Calculated properties

Within r2SCAN+U, ordered Mg0.875Zn0.125Ni2O4 (I-42m, no. 121) is found to have a net spin moment of 0.29 μB/atom. Within r2SCAN, TiV3C (Pnma) is found to have a ρ_calc of 5.87 g/cm^3, an energy above the lowest-energy combination of other phases of 82 meV per atom, a cohesive energy Ec of 5.58 eV/atom and an electronic DOS g(EF) of 0.68 per eV per atom. V9O17 (P-1) was studied in r2SCAN+U, where its surface V_O formation energy equals 2.98 eV. Within r2SCAN, Li24AuNb7O32 (R3m, no. 160) is found to have a mean atomic volume of 9.3 Å³ per atom. FeTiTaO6 (P42nm, no. 102) was studied in HSE06, where its formation energy from the elements equals -2.69 eV/atom. Within r2SCAN, SiTeS (P21/c) is found to have a formation energy from the elements of -0.41 eV/atom. cubic TaC was studied in r2SCAN, for its lowest face, where its γs equals 1.68 J m-2 and its work function Φ equals 3.59 eV. When it is measured, the work function is 3.8 eV. Sc2GeTe4 (C2/m, no. 12) was studied in HSE06, where its theoretical lowest direct bandgap equals 1.48 eV. Within r2SCAN+rVV10, dehydroxylated pyrophyllite (Al2Si4O11) (P-1) is found to have a G of 38 GPa and a Young modulus of 93 GPa. Within r2SCAN+rVV10, Pr11Ni4In9 (Cmmm, no. 65) is found to have a G of 31 GPa and a Young modulus of 80 GPa. Within HSE06+D3, KTaB2O6 (Pmn21, no. 31) is found to have a formation energy from the elements of -2.67 eV/atom. TbMoB4 (Pbam, no. 55) was studied in a search for surface states (r2SCAN) (remark: may differ on a face or cut of like energy; 4f levels left out), where its theoretical total extent of surface states into the band gap equals 0.27 eV. Within HSE06, double perovskite La2MgTiO6 is found to have a net spin moment of 0.00 μB/atom. The (011) surface plane of cuspidine-type La4Ga2O9 was studied in r2SCAN, where its ionization energy equals 4.93 eV. A neutral vacant thorium site in Th2Pd2Bi (P4/mbm, no. 127) was studied in r2SCAN, where its net moment change per monovacancy (ΔM_vac) equals 0.00 μ_B. Within r2SCAN, the (010) surface of TiW3 (Immm) is found to have a work function φ of 4.79 eV. Within r2SCAN, antiperovskite Ca3SnO (Pm-3m) is found to have a mean atomic volume of 22.4 Å³ per atom. When it is measured, the volume is 22.59 Å³/atom (diffraction). ZrTe5 (Cmcm, no. 63) was studied in r2SCAN, where its net spin moment equals 0.00 μB/atom. The (130) surface plane of HfTi2As (Cmcm, no. 63) was studied in r2SCAN, where its DFT-r2SCAN adsorption energy of atomic fluorine equals -3.133 eV. ScHfRh2 (Fm-3m, no. 225) was studied in r2SCAN, where its ρ_calc equals 10.54 g/cm^3, its energy above the lowest-energy combination of other phases equals 22 meV per atom, its cohesive energy Ec equals 6.31 eV/atom and its electronic DOS g(EF) equals 0.78 per eV per atom. Within BEEF-vdW, on RPBE's structures, the (110) surface plane of Co2GaPb (Fm-3m, no. 225) (slab: large) is found to have a BEEF-vdW oxygen adsorption energy E_ads of -0.39 eV. Hg7Cd8WSe8S8 (P1, no. 1) was studied in r2SCAN+rVV10, where its ρ_calc equals 6.51 g/cm^3, its energy above the lowest-energy combination of other phases equals 170 meV per atom, its cohesive energy Ec equals 2.60 eV/atom and its electronic DOS g(EF) equals 0.10 per eV per atom. Within r2SCAN+rVV10, AgCuIn2Sn2S8 (C2221, no. 20) is found to have a B0 of 78 GPa. HgZnSn2As4 (I-4) (face: (0 0 1)) was studied in a learned potential, on slabs that it relaxed and DFT didn't, where its area-weighted surface energy of the Wulff shape (MLIP-relaxed slabs, no DFT relaxation) equals 0.74 J m-2, its relative area of the predominant {hkl} family on the equilibrium crystal shape (ECS), from MLIP-optimized slabs without DFT reoptimization equals 24 %, its equilibrium morphology flatness from MLFF-optimised slabs without DFT re-optimisation equals 1, its elongation of the equilibrium crystal shape from slabs relaxed with a machine-learned potential rather than DFT equals 1.08, its Wulff shape sphericity (MLIP-relaxed slabs, no DFT relaxation) equals 0.98 and its {001} contribution to the surface area of the equilibrium crystal shape (ECS), from slabs optimized with an ML potential rather than DFT equals 0.80 %. Ba24NiZr5O36 (P-3) was studied in r2SCAN, where its net spin moment equals 0.00 μB/atom. The (010) surface plane of Sr3Pt2Ga (Cmcm, no. 63) was studied in r2SCAN, where its surface formation energy equals 0.42 J m-2. Cu24PtTi3Mo4Se32 (Cm) was studied in HSE06, where its theoretical electronic band gap equals 0.30 eV. LiNbO3 (R3) (no spin) was studied in r2SCAN, where its ρ_calc equals 4.38 g/cm^3 and its cohesive energy Ec equals 6.06 eV/atom. Experiment gives LiNbO3 (point group 3m, R3c) a density of 4.7 g/cm³ (single crystal). Within PBEsol, the (10-11) surface plane of Sc2MgO (R-3m, no. 166) is found to have a work function φ of 3.35 eV. Within r2SCAN+U, FePO4 (Pbca) is found to have a ρ_calc of 2.63 g/cm^3 and an energy above the lowest-energy combination of other phases of 30 meV per atom. Experimentally, it has a density of 2.663 g/cm³ (ζ, crystal structure). Within r2SCAN, HfCoGe (Pnma, no. 62) is found to have a mean atomic volume of 15.1 Å³ per atom. Within r2SCAN+rVV10, Zr8In (Cmcm, no. 63) is found to have a mean atomic volume of 22.9 Å³ per atom.